First-principles data

Task: estimate the DFT-r2SCAN result for SrSi2O2N2 in Cmc21.
Answer: average volume per atom 12.3 Å³ per atom

Q: What does DFT-PBE give for Ag2Mg2Ba in P4/nmm?
A: The formation energy is -0.22 eV/atom.

Task: estimate the DFT-PBE result for L12 LuPt3 in Pm-3m.
Answer: calculated density 18.53 g/cm³, energy above the convex hull of competing phases -192 meV per atom, cohesive energy 6.22 eV/atom and density of states at the Fermi level 0.81 per eV per atom

Q: What does DFT-HSE06 give for K2N3Br in P4/mbm?
A: The calculated band-gap energy is 5.06 eV.

Q: What does r2SCAN+U+rVV10 give for WVCl6 in P2/m?
A: The formation energy is -1.28 eV/atom.

Task: estimate the DFT-r2SCAN result for AuDyGe in P63mc (remark: 4f moments left out).
Answer: net spin moment 0.00 μB/atom

Task: estimate the DFT-r2SCAN result for FeCoPt in Imm2.
Answer: average volume per atom 13.0 Å³ per atom

Q: What does DFT-HSE06 give for bismuth zinc titanate in I4mm?
A: The calculated minimum direct band gap is 3.78 eV.

Q: What does DFT-PBE give for Na2Nb3B14 in P6/mmm?
A: The calculated density is 4.53 g/cm³, the energy above the convex hull of competing phases is 143 meV per atom, the cohesive energy is 6.05 eV/atom and the density of states at the Fermi level is 0.20 per eV per atom.

Q: What does DFT-r2SCAN give for Li2ZrTeO6 in R3?
A: The shear modulus is 97 GPa and the Young's modulus E is 235 GPa.

Task: estimate the DFT-r2SCAN result for TlAg4CuSe3 in P2.
Answer: average volume per atom 21.4 Å³ per atom

Q: What does DFT-r2SCAN give for CuPt2Lu in Fm-3m?
A: The average volume per atom is 16.6 Å³ per atom.

Task: estimate the DFT-r2SCAN result for NiRe3B in P63/mmc.
Answer: calculated density 16.71 g/cm³, energy above the convex hull of competing phases 329 meV per atom, cohesive energy 6.59 eV/atom and density of states at the Fermi level 0.62 per eV per atom

Task: estimate the the Hubbard-I limit (on PBEsol, with multiplets scaled to measurement) result for EuGeTaO6 in P312.
Answer: CT energy (filled bands → 4f) 3.2 eV and valency of the lanthanide ion within Hubbard-I 3

Task: estimate the DFT-r2SCAN result for Ir3EuB2 in P6/mmm.
Answer: calculated density 15.33 g/cm³, energy above the convex hull of competing phases 28 meV per atom, cohesive energy 6.64 eV/atom and density of states at the Fermi level 0.55 per eV per atom

Q: What does DFT-PBE give for HgUSe in I4/mmm?
A: The maximum local moment m_max is 2.48 Bohr magnetons, the net magnetization is 0.51 T, the modulus of the electron spin polarization P(EF) is 72 % and the energy of the lowest non-ferromagnetic order relative to the ferromagnetic state is 42 meV per magnetic atom.

Q: What does DFT-HSE06 give for barium titanium sulfide in Cm?
A: The calculated minimum direct band gap is 1.17 eV.
Experiment gives BaTiS3 (quasi-1D hexagonal, P63cm) a band gap of 0.35 eV (polarised infrared transmission).

Q: What does r2SCAN+rVV10 give for Ni4SiSe2 in P21/m?
A: The formation energy is -0.36 eV/atom.

Task: estimate the DFT-r2SCAN result for MoCsF4 in C2.
Answer: maximum local moment m_max 1.18 Bohr magnetons, net magnetization 0.00 T and energy of the lowest non-ferromagnetic order relative to the ferromagnetic state -179 meV per magnetic atom

Q: What does r2SCAN+rVV10 give for Mg7Fe4O18H10 in Cm?
A: The formation energy is -1.95 eV/atom.

Task: estimate the DFT-r2SCAN result for Na2GeTeO6 in P-31c.
Answer: formation energy -1.69 eV/atom

Task: estimate the DFT-PBE result for HgCd2I6 in Cc.
Answer: formation energy -0.51 eV/atom

Task: estimate the DFT-r2SCAN result for BeY2Ca2N4 in I4/mmm.
Answer: average volume per atom 14.4 Å³ per atom

Q: What does DFT-r2SCAN give for Ta4TiN5 in P63/mmc (remark: the magnetic order is undecided)?
A: The net spin moment is 0.09 μB/atom.